First-principles data

RbO2Cl (No. 63), +1.8% shear strain between [001] and [100] / r2SCAN meta-GGA / avg. NN distance rNN 1.915 Å / distance from chlorine to the closest atom in its first coordination shell 1.573 Å / maximum first-shell Cl–neighbour separation r_max 1.573 Å
Sc3TaN4 (No. 65) / HSE06 hybrid DFT / computed electronic band gap 0.00 eV
chalcopyrite magnesium silicon arsenide, +1.5% biaxial strain in the (001) plane / r2SCAN meta-GGA / total energy per atom referenced to zero strain 2.368 meV per atom / average of the two in-plane principal stresses (tension taken as positive) 1.067 GPa
In5AlP6 (P3m1) / HISS / computed electronic band gap 2.24 eV
CsNdS2 (No. 194), at 2 GPa / PBEsol+SOC / maximum local spin moment 2.856 μB / largest single-atom μ_orb (magnitude) 1.915 μB
cubic cadmium peroxide / HSE06 hybrid DFT / formation energy -0.52 eV/atom
MnPtF6 (No. 148) / r2SCAN meta-GGA / mean atomic volume 13.3 Å³/atom; vs expt.: volume 13.30 Å³/atom (diffraction)
La3ScS4 (No. 65), on the lattice of La3YS4 / DFT (PBEsol) / λep 0.532 / conduction-electron mean free path at 300 K 5.023 nm